HfSr2O4 (P4_2/ncm); HSE06; formation energy from the elements -3.25 eV atom⁻¹
ordered Mg0.2Hg0.8Te (I-4); HSE06; calculated lowest direct bandgap 0.57 eV; calculated band gap in the presence of spin-orbit coupling 0.27 eV
Ca2PbO4 (Pbam); r2SCAN+rVV10; density ρ 6.11 g/cc; energy relative to competing phases -46 meV atom⁻¹; E_coh 5.13 eV atom⁻¹
BaZn2O3 (Cmc21), (010) surface; r2SCAN (remark: about 1.4 eV less on a face of like energy); semilocal ionization energy 4.81 eV; electron affinity χ from a semilocal functional 2.45 eV
ordered MgTe0.25Se0.75 (Pmn2_1); r2SCAN; net magnetic moment μ 0.00 μ_B/atom
Na2MnO2 (C2/c), (100) surface; r2SCAN; CH4 adsorption energy ΔE_ads in the molecular state from r2SCAN -0.09 eV
alpha-Cd3P2; r2SCAN; volume per atom 23.8 A^3/atom; vs expt.: Cd3P2 (Pn-3m): volume = 22.25 Å³/atom (diffraction)
CrTbO3 (Pnma); HSE06 (remark: 4f levels left out); calculated energy band gap 4.42 eV; vs expt.: optical gap = 3.27 eV (from a Tauc plot for a direct gap, at an unstated temperature, by diffuse reflectance, on a powder)
ordered Sc0.5In0.5N (Pna2_1); r2SCAN; electronic part of the relative permittivity at the r²SCAN level 6.11
rhombohedral Al4C3 (R-3m); HSE06; volume per atom 11.4 A^3/atom; vs expt.: volume = 11.42 Å³/atom (diffraction)
β-SiB3, bismuth substitutional on silicon; the study of a defect (r2SCAN, against HSE06's band edges); formation energy of the defect with the Fermi level at mid-gap, under growth conditions that favour it 1.45 eV
AgCuCdSiTeSe3 (P1); HSE06; calculated lowest direct bandgap 1.26 eV; calculated band gap in the presence of spin-orbit coupling 1.17 eV